Simulation summary

We ran PBEsol on Heusler AlMnNi2 ([001] axis strained uniaxially by +1.5%) and found that its atomic volume is 11.7 A^3/atom.
Experiment gives Ca3OSn (Pm-3m) a volume of 22.59 Å³/atom (diffraction). When inverse perovskite Ca3OSn is calculated with optB86b-vdW, the atomic volume is 22.0 A^3/atom.
We ran PBEsol on CoCuNiSn [F-43m] and found that its atomic volume is 12.8 A^3/atom.
We ran PET-MAD-S 1.6 (machine-learned potential) on Ag2CaIN [P4/mmm] and found that its atomic volume is 20.4 A^3/atom.
We ran SevenNet-l3i5 (machine-learned potential) on K2AgSbBr6 [Fm-3m] (at 4 GPa) and found that its atomic volume is 31.5 A^3/atom.
We ran PBE on MgO4SnZn2 [C2/m] and found that its atomic volume is 12.3 A^3/atom.
In the lab, CSi (P3m1) shows a volume of 10.33 Å³/atom (diffraction). When 15R-CSi [R3m] is calculated with PBE, the atomic volume is 10.5 A^3/atom.
When HfS4W [P-6m2] (biaxially strained by -0.8% in the (0001) plane) is calculated with rev-vdW-DF2, the atomic volume is 19.5 A^3/atom.